Compound & Symmetry & System & Method & Cell volume per atom [Å³ per atom] & measured \\
\hline
zinc-blende ZnSe & - & - & LDA & 21.7 & volume = 22.55 Å³/atom (diffraction) \\
Pd3Hg2 & C2/m, monoclinic & - & MACE-MPA-0 (machine-learned potential) & 17.6 & - \\
rock-salt LaO & Fm-3m & -3% biaxial strain in the (001) plane & LAK & 17.0 & - \\
RuPt & P4/mmm & - & vdW-DF-cx & 14.3 & - \\
TaCa2O4 & I4/mmm, tetragonal & under an applied pressure of 2 GPa & r²SCAN & 13.3 & - \\
In2Ni3Ca & P6/mmm, hexagonal & - & PBEsol & 17.2 & - \\
GaB2P3 & Imm2, orthorhombic & - & AM05 & 14.0 & - \\
Ni2LaMgSb2 & P-3m1, trigonal & - & PBEsol & 19.6 & - \\
PtV4 & R-3m, rhombohedral & - & LDA & 12.9 & - \\
In4PAs3 & Pm & - & r²SCAN & 27.8 & - \\
BeCu2SnTe4 & I-42m & - & HSE06 & 27.1 & - \\
CdBaOSe & P63mc, hexagonal & - & LDA & 23.7 & - \\
α-cristobalite silica & P41212, tetragonal & - & rigid-ion Morse (force field) & 13.3 & volume = 14.11 Å³/atom (10 K, diffraction) \\
Au4Rb3Cs3I2 & C2/m, monoclinic & - & r2SCAN+D3(BJ)-ATM+SOC & 47.1 & - \\
CoGe2 & I4/mcm & - & PBEsol & 13.5 & - \\
BeCd2S2Te & I-4m2, tetragonal & - & SevenNet-l3i5 (machine-learned potential) & 24.7 & - \\
NiAl4Ge & P4/mmm & - & LAK & 17.0 & - \\
Sr2In2O5 & P4/mmm & - & PBEsol & 15.0 & Sr2In2O5 (Ima2): volume = 15.46 Å³/atom (diffraction) \\
zinc silicon nitride & R3m, rhombohedral & under an applied pressure of 3 GPa & r²SCAN & 10.3 & - \\
AlGaBaSe4 & P4/nbm, tetragonal & -1.5% (001) biaxial strain & rVV10 & 28.9 & - \\
GaIn3NAs3 & P3m1, trigonal & - & PET-OMat-S (machine-learned potential) & 24.6 & - \\
Sc6AlN7 & Immm & -0.8% biaxial strain in the (001) plane & r²SCAN & 10.8 & - \\
Zr2CuAs4 & P-4m2 & - & r²SCAN & 18.5 & - \\
Zn2Ag2TeO6 & C2/m, monoclinic & under an applied pressure of 4 GPa & OFR2 & 13.0 & - \\